[WC] alpha-tungsten trioxide (P4/nmm): cell volume per atom = 13.9 Å3/atom; vs experimental value: volume 13.83 Å³/atom (diffraction)